Calculated properties

compound, space group, measured, method, calculated band gap [eV]
SnTl2Sb2S6, "P-3, No. 147", -, HSE06, 1.73
Co2TiZr, "Fm-3m, No. 225", -, r2SCAN, 0.00
AgCoHf4, "P4/mmm, No. 123", -, r2SCAN, 0.00
SbPO2F6, "P-1, No. 2", -, HSE06, 6.92
monoclinic Cu2GeS3, -, "band gap = 1.65 eV (powder, 295 K, quantum-efficiency edge)", r2SCANh, 1.16
chalcopyrite NaPN2, "I-42d, No. 122", -, HSE06, 6.16
Li2Cu2ZrSe4, I-42m, -, r2SCAN, 2.27
Bi2Se3O10, "C2/c, No. 15", -, GW (G0W0@r2SCAN), 6.00
CdSr2As2, "Cmc21, No. 36", -, HSE06, 1.19
Mg2PbCl6, "P-31m, No. 162", -, HSE06, 5.23
UN2, Fm-3m, -, HSE06, 1.46
K2SeBr6, "Fm-3m, No. 225", -, HSE06, 2.27